Computed values

At the rSCAN level, tetragonal HfCu2 (space group I4/mmm) shows a density of states within about 0.2 eV of the Fermi level of 0.467 states/eV per atom and a mean Fermi velocity of 2.780 10⁵ m/s.
At the MS2 level, triclinic BaPtTe6 (space group P-1) (remark: doubtful: it includes the strain energy of another functional's geometry) shows a formation energy of -0.46 eV per atom.
According to HSE06 hybrid DFT, trigonal CoNiW2Sb4 (space group P-3m1) has a formation energy of 0.25 eV per atom.
At the DFT (PBEsol) level, rhombohedral HfSn3S6Se2 (space group R-3m) shows an elastic constant C33 of 81.93 GPa, an elastic constant C44 of 22.83 GPa, a Poisson's ratio (Hill average) of 0.244, a longitudinal speed of sound in a polycrystal of 3.708 km/s, a transverse speed of sound in a polycrystal of 2.158 km/s and an elastic Debye temperature of 247.4 K.
At the MACE-MPA-0 (machine-learned potential) level, tetragonal ZrFeNiSi2 (space group I-4m2) shows a volume of 13.8 Å³ per atom.
At the GFN1-xTB (tight binding) level, Ti6O (space group P-31m) (-2% biaxial strain in the (11-20) plane) shows a volume of 15.5 Å³ per atom. Measurements on unstrained Ti6O (P-31m) find a volume of 15.43 Å³/atom (diffraction).
At the r2SCAN meta-GGA level, Ta8CuRuRh2 (space group I4/mmm) shows a formation energy of -0.16 eV per atom.
According to HSE06 hybrid DFT, tetragonal K4IClBr2 (space group I-4) has a mean electron effective mass of 0.49 electron masses.
According to SevenNet-l3i5 (machine-learned potential), Na3Br2Cl (space group Cmcm) has a shear modulus (Hill average) of 10.21 GPa, a Young's modulus (Hill average) of 26.20 GPa, a Poisson's ratio (Hill average) of 0.283, a longitudinal speed of sound in a polycrystal of 3.482 km/s, a transverse speed of sound in a polycrystal of 1.915 km/s and an elastic Debye temperature of 213.8 K.
According to rVV10, cubic LaNi2 (space group Fd-3m) (at the lattice parameters of LaRh2) has a theoretical band gap of 0.00 eV. As measured, unstrained LaNi2 (phase not stated) has a band gap of 0 eV (a metal, no gap).
According to PET-MAD-S 1.6 (machine-learned potential), trigonal Ga3Al3P2Sb4 (space group P3m1) (remark: without LO-TO splitting) has a highest zone-center phonon frequency of 414 cm⁻¹.
At the DFT (PBEsol) level, monoclinic La2Ag2O5 (space group C2/m) (external pressure of 2 GPa) shows a lowest optical phonon at the zone centre (negative if imaginary) of 68.43 cm⁻¹.
At the HSE06 hybrid DFT level, Zn3S2Se (space group I-4m2) shows a theoretical smallest direct gap of 2.952 eV.
According to vdW-DF3-opt2, monoclinic Sc4Ga3Si5 (space group Cm) has a volume of 17.1 Å³ per atom.
At the DFT-LDA level, delafossite CuAlO2 (space group R-3m) (+1.6% uniaxial strain parallel to [11-20]) shows a mean electronic relative permittivity of 5.665 and a long-wavelength refractive index (mean over directions) of 2.380. Experimentally, unstrained CuAlO2 (R-3m) has an electronic permittivity of 3.6 (single crystal, along c, refractive index from interference fringes).
At the PBEsol+DMFT level, monoclinic Mg3VO4 (space group P2/c) (under biaxial strain of -3.6% in the (100) plane, other dimensions fixed) shows a theoretical band gap of 3.54 eV.
At the r2SCAN meta-GGA level, trigonal BaSr2MgSi2O8 (space group P-3m1) (remark: without LO-TO splitting) shows a highest zone-center phonon frequency of 1013 cm⁻¹.
According to PBEsol+D3, trigonal BaMgO2 (space group P3121) (remark: without LO-TO splitting) has a highest zone-center phonon frequency of 641 cm⁻¹.
According to r2SCAN meta-GGA, rhombohedral CaB2SiO6 (space group R-3) (biaxially strained by +2% in the (11-20) plane) has a volume of 9.7 Å³ per atom.
At the r²SCAN-L level, tetragonal Hf8Rh2AgAu (space group I4/mmm) (biaxially strained by -3% in the (110) plane) shows a density of states within about 0.4 eV of the Fermi level of 0.600 states/eV per atom, an energy relative to the unstrained cell of 25.57 meV/atom and a mean in-plane stress, positive in tension of -6.746 GPa.
According to HSE06 hybrid DFT, ZnInAlS4 (space group I-4) (+1.5% biaxial strain in the (100) plane) has a theoretical smallest direct gap of 3.214 eV, an energy relative to the unstrained cell of 1.963 meV/atom and a mean in-plane stress, positive in tension of 0.895 GPa.
According to HSE06 hybrid DFT, trigonal In3BN3P (space group P3m1) (biaxially strained by -2% in the (11-20) plane) has a volume of 14.3 Å³ per atom.
At the PET-OMAD-S (machine-learned potential) level, InGaN2 (space group R3m) (+2% biaxial strain in the (0001) plane) shows an energy relative to the unstrained cell of 9.337 meV/atom and a mean in-plane stress, positive in tension of 5.423 GPa.
At the HSEsol level, LiZrSe2 (space group P-3m1) (-0.75% uniaxial strain along [0001]) shows a theoretical band gap of 0.00 eV.
According to r2SCAN meta-GGA, monoclinic MgCu2SiSSe3 (space group Cm) has a volume of 21.0 Å³ per atom.
According to PET-MAD-S 1.6 (machine-learned potential), tetragonal ordered Zr0.25Ti0.75Zn (space group P4mm) has a volume of 16.3 Å³ per atom.
At the HSE06 hybrid DFT level, orthorhombic Sc4PdAg (space group Cmmm) shows a volume of 21.6 Å³ per atom.
At the HSE06 hybrid DFT level, In4SbPBi2 (space group I-4) shows an energy of mixing from In2SbBi and In2PBi in the I-42d structure of 7.475 meV/atom.
At the r2SCAN meta-GGA level, monoclinic LaInSeS (space group Pm) (remark: without LO-TO splitting) shows a highest zone-center phonon frequency of 204 cm⁻¹.
At the DFT-LDA level, monoclinic Nb3SeO8 (space group C2/m) shows a density of states within about 0.4 eV of the Fermi level of 0.608 states/eV per atom.
According to r²SCAN+rVV10, monoclinic TlHgFCl2 (space group P21/m) has a theoretical smallest direct gap of 2.877 eV.
According to r2SCAN meta-GGA, In4BSb5 (space group Imm2) has a volume of 31.2 Å³ per atom.